Task: estimate the LDA result for trigonal Ge₂SbBiTe₅ (space group No. 156).
Answer: CBM effective mass 0.10 m_0

Task: estimate the LDA result for orthorhombic CaCO₃ (space group No. 62).
Answer: CBM effective mass 1.29 m_0

Q: What does PBEsol give for 10H-ZnS (space group P63mc) (-3% uniaxial strain along [1-100], other dimensions held)?
A: The CBM effective mass is 0.18 m_0.
In experiments on unstrained ZnS (phase not stated), the electron mass is 0.28 m_e (at Γ).

Q: What does r²SCAN give for a free-standing 2D crystal of SnO (uniaxially strained by +1.2% along a shortest lattice vector)?
A: The CBM effective mass is 0.97 m_0.

Q: What does LDA give for Mn2SnMoO7 (space group Cm) (+2% biaxial strain in the (001) plane, other dimensions held)?
A: The CBM effective mass is 1.52 m_0.

Q: What does r²SCAN give for monoclinic Y₂HfGeO₇ (space group No. 8) (at a pressure of 7.5 GPa)?
A: The CBM effective mass is 0.61 m_0.

Task: estimate the PBE result for jadeite (NaAlSi2O6) (space group C2/c) (+1.5% biaxial strain in the (001) plane).
Answer: CBM effective mass 0.42 m_0

Task: estimate the PBE result for AlPO₄ tridymite (space group No. 186) ((0001) biaxial strain, ε = -1.2%).
Answer: CBM effective mass 0.61 m_0

Task: estimate the r2SCAN+D3(BJ) result for trigonal GaCu₂InO₄ (space group No. 164).
Answer: CBM effective mass 0.49 m_0

Task: estimate the PBE+D3 result for antiperovskite Na₃OCl (using the Na₃OBr cell parameters).
Answer: CBM effective mass 0.36 m_0

Q: What does r2SCAN+D3(BJ) give for monoclinic In₈TeSSe₆ (space group No. 8) ((100) biaxial strain, ε = +0.8%)?
A: The CBM effective mass is 0.12 m_0.

Q: What does r²SCAN give for HfSiO4 (space group R-3m)?
A: The CBM effective mass is 0.87 m_0.

Task: estimate the PBEsol result for Sr2OS (space group R-3m).
Answer: CBM effective mass 0.44 m_0

Task: estimate the revPBE result for trigonal Ga₂Al₃BN₆ (space group No. 156).
Answer: CBM effective mass 0.32 m_0

Q: What does GLLB-SC give for corundum-type Ga₂O₃ (uniaxial [0001] strain of +2%)?
A: The CBM effective mass is 0.27 m_0.
As measured, Ga2O3 (alpha (corundum, rhombohedral), R-3c) has an electron mass of 0.297 m_e (film, in the basal plane, infrared ellipsometry).

Task: estimate the LDA result for orthorhombic ordered Ga₀.₇₅Al₀.₂₅P (space group No. 38) (remark: doubtful).
Answer: CBM effective mass 0.39 m_0